Simulation summary

Cr4Cu2CN (Pmm2); vdW-DF-C09; density of states within about 0.2 eV of the Fermi level: 0.754 states/eV per atom; largest spin moment on one atom: 0.002 μB
ScInCS (P2/m); DFT-PBEsol; density of states within about 0.2 eV of the Fermi level: 0.148 states/eV per atom
Mn2Fe5Pd (P4mm); MGGAC; density of states within about 0.2 eV of the Fermi level: 0.705 states/eV per atom; spin polarisation near the Fermi level: -20.58 %; largest spin moment on one atom: 3.575 μB
Sc₃C₂ (R3̄m), at 5 GPa; SG4; density of states within about 0.2 eV of the Fermi level: 0.429 states/eV per atom
LaIrPd (Imma), +4.5% biaxial strain in the (001) plane; DFT (r2SCAN); density of states within about 0.2 eV of the Fermi level: 0.557 states/eV per atom; energy relative to the unstrained cell: 27.80 meV/atom; mean in-plane stress, positive in tension: 4.676 GPa
In₃Te₂S₂ (C2/m), on the lattice of Y3Te2S2; DFT (LDA); density of states within about 0.2 eV of the Fermi level: 0.290 states/eV per atom
IrNi₆Cu (P4/mmm); HSE12; density of states within about 0.2 eV of the Fermi level: 0.203 states/eV per atom; spin polarisation near the Fermi level: 0.05 %; largest spin moment on one atom: 1.049 μB
Pt₂Cu₃ (R3̄m), on the lattice of Co2Cu3; mBEEF; density of states within about 0.2 eV of the Fermi level: 0.339 states/eV per atom
vanadium-gallium (V₃Ga) (P6₃/mmc), on the lattice of V3Sn; r2SCAN+rVV10; density of states within about 0.2 eV of the Fermi level: 0.899 states/eV per atom; spin polarisation near the Fermi level: -12.68 %; largest spin moment on one atom: 0.660 μB
GaAlNBi (Pmn21), +2.4% biaxial strain in the (010) plane; rev-vdW-DF2; density of states within about 0.2 eV of the Fermi level: 0.302 states/eV per atom; mean in-plane stress, positive in tension: 3.241 GPa
TiAgSi2 (P4/nmm), on the lattice of HfAgSi2; DFT (r2SCAN); density of states within about 0.2 eV of the Fermi level: 0.518 states/eV per atom
La2Cu4GeSb3 (P-4m2); DFT (r2SCAN) (remark: doubtful); density of states within about 0.2 eV of the Fermi level: 0.219 states/eV per atom
UPdAs₂ (P4/nmm); LDA+SOC; density of states within about 0.2 eV of the Fermi level: 1.386 states/eV per atom; largest spin moment on one atom: 0.849 μB; largest orbital moment on one atom, in size: 1.635 μB [experiment: ordered moment 1.69 μB (for U, at 8.7 K, by neutron diffraction)]
dizirconium silicide (Zr₂Si) (P4/nmm); rMS-RPBEl; density of states within about 0.2 eV of the Fermi level: 0.641 states/eV per atom
Ca₅Ga₄Pb (P4/mmm); hybrid DFT (HSE06); density of states within about 0.2 eV of the Fermi level: 0.344 states/eV per atom
PdAgZnTl (F4̄3m); optB88-vdW; density of states within about 0.2 eV of the Fermi level: 0.309 states/eV per atom; mean Fermi velocity: 10.35 10⁵ m/s
Mn₄AuSn₅ (P4/mmm); BEEF-vdW (remark: doubtful); density of states within about 0.2 eV of the Fermi level: 0.687 states/eV per atom
V (Im-3m), +0.75% uniaxial strain along [111]; HISS; density of states within about 0.2 eV of the Fermi level: 1.258 states/eV per atom; mean Fermi velocity: 5.365 10⁵ m/s; energy relative to the unstrained cell: -0.768 meV/atom; uniaxial stress, positive in tension: -2.534 GPa
Co2Pd3Fe (Pmm2), -1.5% uniaxial strain along [001], other dimensions held; DFT (r2SCAN); density of states within about 0.2 eV of the Fermi level: 0.786 states/eV per atom; spin polarisation near the Fermi level: -68.91 %; largest spin moment on one atom: 3.232 μB
SnGeSi₂N₄ (I4̄); DFT (r2SCAN); density of states within about 0.2 eV of the Fermi level: 0.139 states/eV per atom
Au₅Al (P4/mmm), +1.6% biaxial strain in the (001) plane; optB88-vdW; density of states within about 0.2 eV of the Fermi level: 0.330 states/eV per atom; mean in-plane stress, positive in tension: 1.493 GPa
HfTi3C3Si (R3m), +1% uniaxial strain along [0001]; DFT-PBEsol; density of states within about 0.2 eV of the Fermi level: 0.302 states/eV per atom; energy relative to the unstrained cell: 1.204 meV/atom; uniaxial stress, positive in tension: 3.107 GPa
Ba₂IrAu (R3m), +1.2% biaxial strain in the (0001) plane; DFT (LDA) (remark: doubtful: the average over energy may be far from the value at the Fermi level itself, and can even change the other way); density of states within about 0.2 eV of the Fermi level: 0.725 states/eV per atom
CdHg₂ZnO₄ (Cmmm); MN15-L; density of states within about 0.2 eV of the Fermi level: 0.134 states/eV per atom